Simulation summary

TiTa7 [P2/m]; EAM (force field) (remark: without LO-TO splitting); highest zone-center phonon: 235 cm-1
ordered Sn0.125Si0.875 [P-43m], +0.5% strain applied along the [110] axis; DFT (PBEsol) (remark: without LO-TO splitting); highest zone-center phonon: 473 cm-1
palladium monosilicide (PdSi) [Pm-3m], at 1.5 GPa; DFT (PBEsol) (remark: without LO-TO splitting); highest zone-center phonon: 167 cm-1
CuAu-ordered In0.5Ga0.5Sb; PET-OMAD-S (machine-learned potential) (remark: without LO-TO splitting); highest zone-center phonon: 199 cm-1
Sr2HfFeO6 [Fm-3m]; SevenNet-l3i5 (machine-learned potential) (remark: without LO-TO splitting); highest zone-center phonon: 698 cm-1
ordered Si0.5Ge0.5 [P3m1], +1.5% strain applied along the [0001] axis; PET-OMat-S (machine-learned potential) (remark: without LO-TO splitting); highest zone-center phonon: 464 cm-1 [measured: Si0.5Ge0.5 (diamond-type random alloy, Fd-3m): highest zone-centre phonon 490 cm⁻¹ (film, 300 K, Raman scattering)]
rhombohedral Ba2BiTaO6, (0001) biaxial strain, ε = -1.6%; SevenNet-0+D3(BJ) (machine-learned potential) (remark: without LO-TO splitting); highest zone-center phonon: 780 cm-1
PZT 50/50 (Pb2ZrTiO6) [Fm-3m]; MACE-MPA-0 (machine-learned potential) (remark: without LO-TO splitting); highest zone-center phonon: 780 cm-1
tantalum pentoxide (Ta2O5) [Cmmm], at 2.5 GPa; DFT (PBE) (remark: without LO-TO splitting); highest zone-center phonon: 856 cm-1
pyrite-type CdS2, +3% strain applied along the [111] axis; DFT (PBEsol) (remark: without LO-TO splitting); highest zone-center phonon: 486 cm-1
Ag2ZnO4 [I4_1/amd], lattice parameters set to Cu2ZnO4 values; MACE-MPA-0 (machine-learned potential) (remark: without LO-TO splitting); highest zone-center phonon: 694 cm-1
zirconium germanate (ZrGeO4) [Pmn2_1]; MACE-MPA-0+D3(BJ) (machine-learned potential) (remark: without LO-TO splitting); highest zone-center phonon: 751 cm-1 [measured: ZrGeO4 (I41/a): highest zone-centre phonon 802 cm⁻¹ (powder, Raman spectroscopy)]
ordered Cd0.5Zn0.5Te [P3m1], (0001) biaxial strain, ε = +0.75%; CHGNet 0.3.0 (machine-learned potential) (remark: without LO-TO splitting); highest zone-center phonon: 123 cm-1
HgZnSe2 [R3m], +2% biaxial strain in the (0001) plane, other dimensions held; Stillinger-Weber (force field) (remark: without LO-TO splitting); highest zone-center phonon: 304 cm-1
CaF2-type nickel disilicide, +3% [001] uniaxial strain, lateral dimensions fixed; r2SCAN meta-GGA (remark: without LO-TO splitting); highest zone-center phonon: 324 cm-1
ordered InP0.5Sb0.5 [P-4m2]; PET-OMAD-S (machine-learned potential) (remark: without LO-TO splitting); highest zone-center phonon: 281 cm-1
NbV [Pm-3m]; DFT (PBEsol) (remark: without LO-TO splitting); highest zone-center phonon: 245 cm-1
rock-salt TiN [Fm-3m], -2% uniaxial strain along [001]; MEAM (force field) (remark: without LO-TO splitting); highest zone-center phonon: 544 cm-1
ordered Ge0.25Si0.75 [R3m], (0001) biaxial strain, ε = +4.5%; PET-MAD-S 1.6 (machine-learned potential) (remark: without LO-TO splitting); highest zone-center phonon: 477 cm-1 [measured: Ge0.25Si0.75 (diamond-type random alloy, Fd-3m): highest zone-centre phonon 502 cm⁻¹ (film, 300 K, Raman scattering)]
Ga2AlAsSb2 [P3m1]; SevenNet-l3i5 (machine-learned potential) (remark: without LO-TO splitting); highest zone-center phonon: 316 cm-1
Sc4YN5 [I4/mmm]; r2SCAN meta-GGA (remark: without LO-TO splitting); highest zone-center phonon: 665 cm-1
LaY2ScO6 [P3m1]; MACE-MPA-0 (machine-learned potential) (remark: without LO-TO splitting); highest zone-center phonon: 594 cm-1
Sb2SSeTe [R3m], +1.5% (0001) biaxial strain, out-of-plane dimension fixed; PBE+D3(BJ) (remark: without LO-TO splitting); highest zone-center phonon: 222 cm-1
LaY2AlO6 [Cm]; MACE-MPA-0+D3(BJ) (machine-learned potential) (remark: without LO-TO splitting); highest zone-center phonon: 638 cm-1